molybdenum mononitride (MoN) in P6_3/mmc, hexagonal, neutral Mo vacancy (site 1 of 2), 32-atom cell, N-rich by PET-MAD-S 1.6 (machine-learned potential) -> E_f -0.45 eV
YSb in F-43m, Ca substituting for Y, 1 in 16 by DFT-PBEsol -> theoretical maximum bandgap in the neighbourhood of the Fermi energy 1.342 eV, theoretical HOMO-LUMO gap 0.000 eV
Bi2GaSbTe6, 2D form by PW91 -> ionization potential (IP) 5.14 eV
Li2ZnGeO4 in Pc, N substituting for O (site 3 of 4), 6.25% N by DFT-PBEsol -> unit-cell edge length a 5.045 Å, cell parameter along the b axis 5.461 Å, c-axis length 8.125 Å, average distance from the dopant site to its 4 nearest neighbors 1.976 Å, ΔV_atom/V_atom 0.740 %
monoclinic gallia (100) surface, 11.9 Å film by HSE06@PBE -> electron affinity 4.42 eV; vs measured: electron affinity = 4 eV (single crystal, (100) face, photoemission spectroscopy)
AlIr (11-20) surface in R-3m, rhombohedral, 7.0 Å film by DFT-PBE (remark: doubtful) -> electronic density of states near the Fermi level (within about 0.2 eV) 0.661 states/eV per atom
orthorhombic magnesium germanium nitride (100) surface, 13.7 Å film by PBEsol+D3(BJ) -> theoretical Eg (direct) 1.489 eV; vs measured: MgGeN2 (Pna21): band gap = 4.28 eV (film, optical transmittance)
Mg2N4SiSn in I-4, tetragonal by DFT-PBE -> hole eff. mass (directional harmonic avg.) 1.087 m₀, Voigt–Reuss–Hill shear modulus 77.57 GPa, Young's modulus (Voigt–Reuss–Hill average) 197.4 GPa, C11 218.5 GPa, C12 95.91 GPa
Ge2Si2TiZr (100) surface in C2, monoclinic, 4.4 Å film by DFT (LDA) -> electronic density of states near the Fermi level (within about 0.2 eV) 0.462 states/eV per atom
AlCu3 (100) surface in Pmmn, orthorhombic, 8.5 Å film by DFT-r2SCAN (remark: doubtful: it includes the strain energy of another functional's geometry) -> surface energy σ 1.53 J/m^2
Pt2Mo-type VNi2 in Immm, (001) surface, 7.5 Å film by DFT-PBEsol -> electronic density of states near the Fermi level (within about 0.2 eV) 1.416 states/eV per atom
rock-salt hafnium mononitride in Fm-3m, cubic by revTPSS -> theoretical band gap 0.00 eV; vs measured: band gap = 0 eV (a metal, no gap)
Pd2Sb2SeTe in P2_1, monoclinic by DFT-PBEsol -> cell volume per atom 22.1 Å^3/atom
TiPtSe2Te2 in Cm, sheet, 2 layers by DFT (LDA) (remark: doubtful: the gap is so narrow that the bands may be crossed or inverted) -> theoretical Eg (direct) 0.450 eV
ordered In0.2Ga0.8Sb (11-20) surface in R3m, rhombohedral, 8.8 Å film by DFT-PBEsol -> electron affinity 4.03 eV
Mo2SSe2Te in P21/m by r2SCAN+D3(BJ) -> heat of formation -0.70 eV/atom